Simulation summary

YMg2 (P4/nmm) by r2SCAN → largest atomic magnetic moment 0.26 Bohr magnetons, magnetization 0.00 T, absolute spin polarisation at the Fermi level 0.0 %, energy of the lowest non-ferromagnetic order relative to the ferromagnetic state -8 meV per magnetic atom
LuY2Pt (Pnma) by r2SCAN (remark: the magnetic order is undecided) → largest atomic magnetic moment 0.17 Bohr magnetons, magnetization 0.12 T, absolute spin polarisation at the Fermi level 23 %, energy of the lowest non-ferromagnetic order relative to the ferromagnetic state 1 meV per magnetic atom
Cr2BeB2 (P4/mbm) by PBE → largest atomic magnetic moment 0.67 Bohr magnetons, magnetization 0.43 T, absolute spin polarisation at the Fermi level 38 %, energy of the lowest non-ferromagnetic order relative to the ferromagnetic state 16 meV per magnetic atom
LaNi4Cd (F-43m) by r2SCAN → largest atomic magnetic moment 0.26 Bohr magnetons, magnetization 0.10 T, absolute spin polarisation at the Fermi level 53 %, energy of the lowest non-ferromagnetic order relative to the ferromagnetic state 6 meV per magnetic atom
Gd3CoNi (C2/m) by r2SCAN → largest atomic magnetic moment 7.31 Bohr magnetons, magnetization 2.24 T, absolute spin polarisation at the Fermi level 14 %; vs experiment: net moment = 4.42 μB/atom (in a field of 70 kOe, at 5 K, by magnetisation measurements, on a polycrystal)
UPt3Ge (P4mm) by r2SCAN → largest atomic magnetic moment 2.25 Bohr magnetons, magnetization 0.00 T, absolute spin polarisation at the Fermi level 0.0 %, energy of the lowest non-ferromagnetic order relative to the ferromagnetic state -55 meV per magnetic atom
Ag3Mo2O8 (P-1) by r2SCAN → largest atomic magnetic moment 0.38 Bohr magnetons, magnetization 0.00 T, energy of the lowest non-ferromagnetic order relative to the ferromagnetic state -41 meV per magnetic atom
BaNbF6 (P-1) by r2SCAN (remark: the magnetic order is undecided) → largest atomic magnetic moment 0.46 Bohr magnetons, magnetization 0.00 T, energy of the lowest non-ferromagnetic order relative to the ferromagnetic state 0.0 meV per magnetic atom